We ran r2SCAN on IrAl2O5 (Pnna, no. 52) and found that its volume is 10 Å³/atom.

We ran r2SCAN+rVV10 on chalcopyrite zinc tin arsenide (I-42d, no. 122) and found that its volume is 25 Å³/atom. When it is measured, the volume is 25.04 Å³/atom (diffraction).

When Al2Cu2O5 (C2/m, no. 12) is calculated with r2SCAN, the volume is 10 Å³/atom.

We ran r2SCAN+U on MnFeSc2O6 (Cm) and found that its volume is 11 Å³/atom.